Net moment: theory against experiment

Y2Ni7 (R-3m)
- calculated, r2SCAN: 0.199 μB/atom
- calculated, r²SCAN+rVV10: 0.201 μB/atom
- calculated, PBEsol: 0.128 μB/atom
- measured: 0.0622 μB/atom
- measured: 0.06244 μB (saturation moment per atom, 3-layer polytype, polycrystal, 5 K, magnetisation to 9 T)

LaCoPO (P4/nmm)
- calculated, vdW-DF-C09: 0.132 μB/atom
- calculated, HSE12s: 0.17 μB/atom
- calculated, r2SCAN: 0.145 μB/atom
- calculated, HSE06: 0.157 μB/atom
- calculated, LDA: 0.127 μB/atom
- calculated, PBEsol: 0.137 μB/atom
- calculated, MS0: 0.135 μB/atom
- measured: 0.07375 μB (saturation moment per atom, layered RMXO-type oxide, powder, dc magnetization)
- measured: 0.075 μB (saturation moment per atom, 1111-type tetragonal, powder, 5 K, SQUID dc magnetization)
- measured: 0.0825 μB/atom (at 2 K, from Arrott plots of the magnetisation, on a powder)

MnFeF5·2H2O (Imma)
- calculated, r²SCAN+U: 0 μB/atom
- measured: 0.192 μB (saturation moment per atom, powder, spontaneous moment, low temperature, magnetization)

Ca2CoOsO6 double perovskite
- calculated, r²SCAN+U: 0.1 μB/atom
- calculated, r2SCAN: 0.3 μB/atom
- calculated, PBE+U: 0.1 μB/atom
- measured: 0.177 μB (saturation moment per atom, powder, 5 K, SQUID hysteresis loop to 5 T)

L12-ordered Fe3Pt
- calculated, r²SCAN+rVV10: 2.327 μB/atom
- calculated, vdW-DF-cx: 2.083 μB/atom
- calculated, LDA: 1.964 μB/atom
- calculated, PBE+D3: 2.065 μB/atom
- calculated, PBE0: 2.442 μB/atom
- calculated, LDA (VWN): 2.061 μB/atom
- calculated, rVV10: 2.09 μB/atom
- calculated, optB86b-vdW: 2.1 μB/atom
- measured: 2.2 μB (saturation moment per atom, Cu3Au (L1_2) type, ordered, extrapolated to 0 K, magnetization)
- measured: 2.24 μB (saturation moment per atom, Cu3Au type, 0 K, ordered state)
- measured: 2.15 μB (saturation moment per atom)

GdCo9Si2 (I41/amd)
- calculated, r2SCAN: 0.455 μB/atom
- measured: 0.15 μB (saturation moment per atom)

trippkeite (CuAs2O4)
- calculated, PBE0: 0.143 μB/atom
- calculated, r²SCAN+D3: 0.143 μB/atom
- calculated, r2SCAN: 0.143 μB/atom
- calculated, LAK: 0.143 μB/atom
- calculated, PBE: 0.143 μB/atom
- calculated, LDA: 0 μB/atom
- calculated, HSE06: 0.143 μB/atom
- calculated, PBEsol: 0.143 μB/atom
- measured: 0.15 μB (saturation moment per atom, tetragonal trippkeite (schafarzikite type), 1.85 K, SQUID magnetization)

UPtAl (P-62m)
- calculated, PBEsol: 0.665 μB/atom
- calculated, PBEsol+SOC: 0.548 μB/atom
- calculated, r2SCAN: 0 μB/atom
- calculated, HSE06: 0.781 μB/atom
- calculated, LDA: 0.641 μB/atom
- measured: 0.46 μB/atom (at a low temperature, from the magnetisation, on a single crystal)

CeAuSb2 (P4/nmm)
- calculated, PBEsol: 0.118 μB/atom
- calculated, LDA: 0.108 μB/atom
- calculated, PBE: 0.127 μB/atom
- calculated, SCAN: 0.136 μB/atom
- calculated, r²SCAN+rVV10: 0 μB/atom
- calculated, r2SCAN: 0.212 μB/atom
- measured: 0.41 μB (saturation moment per atom, single crystal, in a saturating field, along c, saturation magnetization near 7 T along the easy c axis)
- measured: 0.4125 μB (saturation moment per atom, single crystal, in a saturating field, along c, 1.5 K, vibrating sample magnetometry up to 30 T)

CoCl2·2H2O (C2/m)
- calculated, r²SCAN+U+rVV10: 0 μB/atom
- calculated, r2SCAN: 0.333 μB/atom
- calculated, PBEsol: 0.333 μB/atom
- calculated, PBE+U: 0.333 μB/atom
- calculated, rSCAN: 0.333 μB/atom
- calculated, PBE: 0.333 μB/atom
- calculated, r²SCAN+rVV10: 0 μB/atom
- calculated, HSE03: 0.333 μB/atom
- measured: 0.3333 μB (saturation moment per atom, in a saturating field, 4 K, magnetization)

rhombohedral Gd2Fe17 (R-3m)
- calculated, PBE: 1.278 μB/atom
- calculated, r2SCAN: 1.52 μB/atom
- measured: 1.21 μB (saturation moment per atom, Th2Zn17 type, 4.2 K)

Sr2CrOsO6 (R-3)
- calculated, r²SCAN+rVV10: 0 μB/atom
- calculated, HSE06: 0 μB/atom
- calculated, r2SCAN: 0 μB/atom
- calculated, PBE+U: 0 μB/atom
- calculated, r²SCAN+U: 0 μB/atom
- measured: 0.022 μB (saturation moment per atom, polycrystal, 4.5 K, vibrating-sample magnetometry up to 35 T)